DFT results

- SrPbTi2O6 (strontium lead titanium oxide) (I-42m), -1% isotropic strain within the (001) plane: PBEsol εzz (z normal to the (001) plane) 0.845 %
- NaNdZr2O6 (sodium neodymium zirconium oxide) (Fm-3m): PBE mean density of states in a window of roughly ±0.2 eV centred on EF 0.847 states/eV per atom, spin polarization around the Fermi energy 88.74 %, largest on-site spin moment 2.997 μB
- TaVP2 (Imm2): MACE-MPA-0 (machine-learned potential) E_f -0.83 eV atom⁻¹
- CsCl-type CoTi: r2SCAN net magnetic moment μ 0.44 Bohr magnetons per atom
- BiNbTe2 (bismuth niobium telluride) (P-3m1): PET-OMAD-S (machine-learned potential) (remark: without LO-TO splitting) maximum zone-center phonon frequency (no LO-TO splitting) 249 cm^-1
- Hf2Zr2SnS10 (P-3m1): PET-OMAD-S+D3(BJ) (machine-learned potential) mean atomic volume 20.5 Å3/atom
- LaYAl2O6 (I-42m): PBEsol lattice parameter along the a axis 5.262 angstrom, c lattice constant 7.546 angstrom, mass density 6.005 g/cm3, mean distance to the closest neighbouring atom 1.995 angstrom, minimum first-shell coordination distance d_min of Y 2.328 angstrom, longest Y–neighbour distance in the first coordination sphere 2.631 angstrom
- intermetallic TiMo3 (R-3m): PBEsol (remark: without LO-TO splitting) maximum zone-center phonon frequency (no LO-TO splitting) 281 cm^-1
- BiTe (bismuth telluride) (P-3m1), shear strain of +3% between the [0001] and [1-100] directions: PBE+D3(BJ) energy relative to the unstrained structure 3.877 meV per atom, stress in shear 1.255 GPa
- Pd3P2S8 (P-3m1): PBE+D3(BJ) (remark: without LO-TO splitting) maximum zone-center phonon frequency (no LO-TO splitting) 701 cm^-1; vs experiment: highest zone-centre phonon = 720 cm⁻¹ (Raman)
- Sr3PbF8 (Cmmm), on the lattice of Ca3PbF8: mBJ theoretical direct band gap 6.838 eV
- ZnSiN2 (P-6m2): PBE bulk modulus 180 GPa
- γ-Ge3N4 (Fd-3m), -1.5% uniaxial strain along [001]: PET-OMAD-S (machine-learned potential) energy relative to the unstrained structure 1.872 meV per atom, longitudinal stress in uniaxial tension (+) or compression (−) -4.049 GPa
- zinc-blende Si0.5Ge0.5 (F-43m), pressurized to 6 GPa: r2SCAN mean atomic volume 20.0 Å3/atom
- GeBiSb3Te7 (P3m1), under uniaxial strain of -2.4% in the [1-100] direction: rev-vdW-DF2 mean strain normal to the load axis 0.791 %
- Hf2TiSe6 (hafnium titanium selenide) (P-3m1), +1.6% isotropic strain within the (11-20) plane: LDA (remark: doubtful) mean density of states in a window of roughly ±0.2 eV centred on EF 0.163 states/eV per atom
- GePbCSn (P3m1): r2SCAN mean Fermi speed 3.880 10⁵ m/s
- IrAgNiAl9 (P4mm): PBEsol (remark: doubtful) mean density of states in a window of roughly ±0.4 eV centred on EF 0.375 states/eV per atom
- Ca2ZrTiO6 (Amm2): rSCAN (remark: doubtful: it includes the strain energy of another functional's geometry) energy difference ΔE with respect to the P4/mmm phase -37.23 meV per atom
- intermetallic Ti2MoW3Al10 (P4mm): LDA mean density of states in a window of roughly ±0.4 eV centred on EF 0.559 states/eV per atom
- ordered Mg0.5Zn0.5Se (P3m1): PBE longitudinal wave velocity of the polycrystalline aggregate 4.308 km/s, polycrystalline transverse sound velocity 2.182 km/s, Debye temperature derived from elastic moduli 248.1 K
- CaF2 (calcium fluoride) (P4_2/mnm), +2.4% isotropic strain within the (001) plane: PBE softest optical mode frequency at q = 0 (negative if unstable) 77.89 cm^-1, average high-frequency dielectric constant 2.054, n_avg (long-wavelength limit, mean over directions) 1.433, birefringence (ne − no) 0.032; vs experiment: CaF2 (Fm-3m): size of the birefringence = 0.0025 (evaporated film, from columnar microstructure, optic axis normal to film); unstrained CaF2 (Fm-3m): electronic permittivity = 2.04; unstrained CaF2 (cubic, Fm-3m): refractive index = 1.4338 (single crystal, at 589 nm, 298 K)
- Ag2NiSn (Pmmn): SevenNet-0 (machine-learned potential) E_f 0.03 eV atom⁻¹
- WCrO6 (tungsten chromium oxide) (Cmm2): PBEsol theoretical direct band gap 0.861 eV